{"compound": "Cd2Zn3S3Se2", "space_group": "Imm2", "system": "+3% biaxial strain in the (010) plane", "method": "PBEsol", "remark": "doubtful", "static dielectric constant": 10.8}
{"compound": "tetragonal Ba4Pb3O10", "space_group": "#139", "method": "MACE-MPA-0 (machine-learned potential)", "elastic constant C44 [GPa]": 39.01, "Poisson's ratio (Hill average)": 0.274, "longitudinal speed of sound in a polycrystal [km/s]": 4.443, "transverse speed of sound in a polycrystal [km/s]": 2.481, "elastic Debye temperature [K]": 317.9}
{"compound": "orthorhombic IrSi2", "space_group": "#64", "method": "PBEsol", "bulk modulus [GPa]": 210}
{"compound": "SiH3I", "space_group": "Pmn21", "system": "at 1.5 GPa", "method": "HSE06+D3", "volume [Å³ per atom]": 17.5, "lab value": "SiH3I (P21/c) at ambient pressure: volume 19.59 Å³/atom (diffraction)"}
{"compound": "tetragonal Ru3Zn", "space_group": "#123", "method": "PBEsol", "bulk modulus [GPa]": 256}
{"compound": "MgAg2GeSe4", "space_group": "I-42m", "method": "HSE06", "volume [Å³ per atom]": 26.1}
{"compound": "trigonal Ga5AlP6", "space_group": "#156", "method": "r²SCAN", "remark": "without LO-TO splitting", "highest zone-center phonon [cm⁻¹]": 459}
{"compound": "rhombohedral ordered NaSn0.5Ge0.5Cl3", "space_group": "#146", "system": "uniaxially strained by -1.5% along [1-100], zero transverse strain", "method": "PBEsol", "remark": "without LO-TO splitting", "highest zone-center phonon [cm⁻¹]": 264}
{"compound": "Ti2PtSi2", "space_group": "Immm", "method": "AM05", "volume [Å³ per atom]": 14.7}
{"compound": "hexagonal ZrNi6P4", "space_group": "#187", "method": "SevenNet-l3i5 (machine-learned potential)", "remark": "without LO-TO splitting", "highest zone-center phonon [cm⁻¹]": 406}
{"compound": "rhombohedral aluminium oxide (Al2O3)", "space_group": "#160", "system": "under biaxial strain of +3% in the (0001) plane", "method": "PET-MAD-S 1.6 (machine-learned potential)", "energy relative to the unstrained cell [meV/atom]": 27.23, "mean in-plane stress, positive in tension [GPa]": 15.06}
{"compound": "rhombohedral LuIrF6", "space_group": "#148", "method": "PBEsol+U", "remark": "doubtful", "electron effective mass [electron masses]": 1.33}
{"compound": "fluorite-type lanthanum dihydride", "system": "under biaxial strain of +2% in the (110) plane", "method": "LDA", "density of states within about 0.2 eV of the Fermi level [states/eV per atom]": 0.323, "mean Fermi velocity [10⁵ m/s]": 5.009, "energy relative to the unstrained cell [meV/atom]": 4.317, "mean in-plane stress, positive in tension [GPa]": 2.640}
{"compound": "La3FeRu2Co6", "space_group": "C2/m", "method": "r²SCAN", "calculated band gap [eV]": 0.00}
{"compound": "Hf4SiC2P", "space_group": "P-6m2", "method": "BEEF-vdW", "density of states within about 0.2 eV of the Fermi level [states/eV per atom]": 0.323}
{"compound": "Mg3MoO6", "space_group": "R3", "method": "r²SCAN", "calculated smallest direct gap [eV]": 2.979}